tetragonal Ti6Rh2Mn3Co (#107) was studied in r2SCAN, where its mean atomic volume equals 13.5 Å³ per atom.
Within HSE06, rutile SnO2 (#136) (+3.6% shear, axes [001] and [110]) is found to have a ⟨dNN⟩ of 2.049 angstrom, a shortest Sn–X distance (X in the first shell) of 2.039 angstrom and a distance from Sn to its farthest first-shell neighbor of 2.081 angstrom.
Within r2SCAN, ZrPd2Cd (Fm-3m) is found to have an elastic stiffness constant C44 of 61.46 GPa, a VRH Poisson's ratio of 0.387, a vL (polycrystal) of 4.463 km/s, a polycrystalline transverse sound velocity of 1.918 km/s and a Debye temperature derived from elastic moduli of 247.8 K.
Within PBEsol, monoclinic AuAsO2 (#11) (+1.6% equibiaxial strain in (001)) is found to have a theoretical band gap Eg of 1.27 eV.
Within TASK, monoclinic ordered CuAlSe0.5Te1.5 (#5) is found to have an orientationally averaged effective hole mass (harmonic average) of 0.426 m_e.
Within PBEsol, orthorhombic GaAlIn2NAs3 (#25) is found to have an E_f of -0.13 eV per atom.
trigonal CsZnBiF6 (#149) (-0.5% equibiaxial strain in (10-10)) was studied in evGW0@PBEsol, where its theoretical band gap Eg equals 7.76 eV.
rhombohedral MgVN2 (#166) was studied in MS1, where its density of states within about 0.2 eV of the Fermi energy equals 0.583 states/eV per atom and its mean Fermi velocity ⟨vF⟩ equals 3.044 10⁵ m/s.
Within PBEsol, monoclinic HgSb2Se2Cl2 (#12) (+2.4% equibiaxial strain in (001)) is found to have a strain energy of 4.154 meV per atom and an average in-plane normal stress (+ tensile, − compressive) of 0.966 GPa.
CsCaH2F (P4/mmm) was studied in PBEsol (remark: without LO-TO splitting), where its highest phonon wavenumber at q = 0 (without LO–TO splitting) equals 1034 cm⁻¹.
Within LAK, monoclinic TaAl (#11) is found to have a density of states within about 0.2 eV of the Fermi energy of 0.410 states/eV per atom and a mean Fermi velocity ⟨vF⟩ of 4.883 10⁵ m/s.
Within r2SCAN+D3(BJ), orthorhombic Zn2PN3 (#36) (uniaxially strained by -2% along [100]) is found to have a theoretical min. direct gap of 3.808 eV.
Within optB88-vdW, rhombohedral MoB3 (#166) is found to have an E_f of -0.31 eV per atom.
tetragonal PtPd2Al (#123) was studied in r2SCAN, where its wavenumber of the lowest-lying optical phonon at the Brillouin zone centre (negative if imaginary) equals 108.8 cm⁻¹.
ScMg6Y (P4/mmm) was studied in PBEsol, where its wavenumber of the lowest-lying optical phonon at the Brillouin zone centre (negative if imaginary) equals 98.28 cm⁻¹.
Within PET-OMat-S (machine-learned potential), rhombohedral La2Ir3Ga (#166) is found to have a mean atomic volume of 19.4 Å³ per atom.
Within WC, hexagonal ordered ScTe0.5S0.5 (#194) (same cell size and shape as Y2TeS) is found to have a density of states within about 0.2 eV of the Fermi energy of 0.436 states/eV per atom.
Within r2SCAN, monoclinic FrCs2I3F6 (#12) is found to have a mean first-shell distance ⟨R⟩ for the F site of 2.093 angstrom.
Within revTPSS, tetragonal TiTa2Cr (#123) is found to have a mean atomic volume of 15.8 Å³ per atom.
CsNaHgSe2 (I-4m2) was studied in r2SCAN, where its average electron effective mass equals 0.18 m_e.
Within r2SCAN+D3(BJ), orthorhombic C2N2 (#61) (remark: without LO-TO splitting) is found to have a highest phonon wavenumber at q = 0 (without LO–TO splitting) of 2398 cm⁻¹. Experiment gives C2N2 (Pbca) a highest zone-centre phonon of 2340 cm⁻¹ (20 K, Raman spectroscopy).
Within PBEsol, cubic Fr2MoCuI6 (#225) (at 1.5 GPa) (remark: not the ground state; without LO-TO splitting) is found to have a highest phonon wavenumber at q = 0 (without LO–TO splitting) of 180 cm⁻¹.
Within PBEsol, cubic Mg4Cu3AgSb4 (#215) is found to have an E_f of -0.28 eV per atom.
LiNi2AsP (Cmcm) was studied in PET-OMat-S (machine-learned potential), where its polycrystalline shear modulus in the Voigt-Reuss-Hill approximation equals 25.51 GPa, its isotropic Young's modulus in the Voigt–Reuss–Hill (VRH) scheme equals 70.45 GPa, its largest normal-mode wavenumber at the simulation cell's Brillouin-zone center equals 375.3 cm⁻¹, its LiNi2P2–LiNi2As2 mixing energy (I4/mmm endmembers as reference) equals 5.715 meV per atom, its VRH Poisson's ratio equals 0.381 and its vL (polycrystal) equals 4.975 km/s.
hcp Al (uniaxially strained by -0.8% along [0001]) was studied in LDA, where its density of states within about 0.2 eV of the Fermi energy equals 0.406 states/eV per atom, its mean Fermi velocity ⟨vF⟩ equals 15.06 10⁵ m/s, its strain energy equals 0.309 meV per atom and its applied uniaxial stress (σ > 0 for tension) equals -1.080 GPa.
orthorhombic LaGe5 (#71) (+1.5% equibiaxial strain in (100)) was studied in PET-OMat-S (machine-learned potential), where its mean atomic volume equals 22.0 Å³ per atom.
Within r2SCAN, rhombohedral V2GaC (#160) is found to have a mean atomic volume of 11.8 Å³ per atom.
Within r2SCAN, CuGaSeTe (I212121) (+2.4% biaxial strain in the (100) plane, other dimensions held) is found to have a ⟨dNN⟩ of 2.518 angstrom, a shortest Ga–X distance (X in the first shell) of 2.506 angstrom and a distance from Ga to its farthest first-shell neighbor of 2.651 angstrom.
Within PBEsol, Rh2O3(II)-type In2O3 (uniaxially strained by -1.5% along [010]) is found to have a wavenumber of the lowest-lying optical phonon at the Brillouin zone centre (negative if imaginary) of 91.22 cm⁻¹.
Within r2SCAN, tetragonal W2Mo (#123) is found to have a ρλ figure of merit for c-axis transport of 7.829 10⁻¹⁶ Ω m².
tetragonal FePt2Hg (#123) was studied in HSE06, where its E_f equals -0.37 eV per atom.
Within r2SCANh, tetragonal ordered Sr0.5Ca0.5S (#123) (+3% biaxial strain in (001), no Poisson relaxation) is found to have a theoretical band gap Eg of 3.55 eV.